[r2SCAN meta-GGA] YScSe2 (space group P-3m1): volume per atom = 22.5 Å³ per atom
[r2SCAN+rVV10] TlInS2-III (space group P63/mmc): volume per atom = 23.7 Å³ per atom [measured: volume = 23.43 Å³/atom (diffraction)]
[r2SCAN meta-GGA] Ti2NbSb (space group No. 40): volume per atom = 18.0 Å³ per atom
[r2SCAN meta-GGA] BaZr(AsO4)2 (space group C2/m): volume per atom = 16.0 Å³ per atom